LDA predicts that Ge2Hf3C3Sn2 [R3m] has a density of 8.574 g/cm³, a mean distance to the nearest neighbour of 2.281 Å, a lattice constant a of 3.473 Å, a lattice constant c of 53.08 Å and a mean distance from the Hf site to its first shell of neighbours of 2.120 Å. PBE+D3(BJ) gives trigonal Ga8Te3Se3S2 [P3m1] (remark: doubtful: the gap is so narrow that the bands may be crossed or inverted) a theoretical band gap of 0.13 eV. LDA gives cubic SrVO3 ((110)-plane biaxial strain: -1%) (remark: doubtful) a net moment of 0.04 μB/atom. rev-vdW-DF2 gives PbGeAs2 [R3m] a density of states within about 0.2 eV of the Fermi level of 0.153 states/eV per atom and a mean Fermi velocity of 3.218 10⁵ m/s. PW91 predicts that trigonal Zr3CN2 [P-3m1] (remark: doubtful: it includes the strain energy of another functional's geometry) has an energy of formation of -1.70 eV/atom. PBE+U predicts that a freestanding sheet of CrOBr has an electron affinity of 5.11 eV. PBEsol predicts that SnSi3 [R3m] (on the lattice of GeSi3) has a density of states within about 0.2 eV of the Fermi level of 0.088 states/eV per atom. r²SCAN predicts that PtNi3GeSi3 [Pm] has a density of states within about 0.2 eV of the Fermi level of 0.308 states/eV per atom. PBE predicts that tetragonal Ca2LaTaO6 [I4/m] has a mean electron mass of 0.45 m_e. LDA predicts that tetragonal Ba2TiSnO6 [P4/mmm] has a theoretical band gap of 1.80 eV. PBE predicts that monoclinic Sr2PbSnO6 [C2/m] ((001)-plane biaxial strain: +3%) has a longest distance from Sn to its first shell of neighbours of 2.127 Å and a strain normal to the (001) plane of -2.335 %. EAM (force field) gives hexagonal TiCu [P-6m2] ((0001)-plane biaxial strain: -1.6%) (remark: doubtful: it relaxed to a cell whose proportions differ from the given one's by over 8%) a volume of 14.7 Å³/atom. In the lab, unstrained TiCu (P4/mmm) shows a volume of 14.08 Å³/atom (diffraction).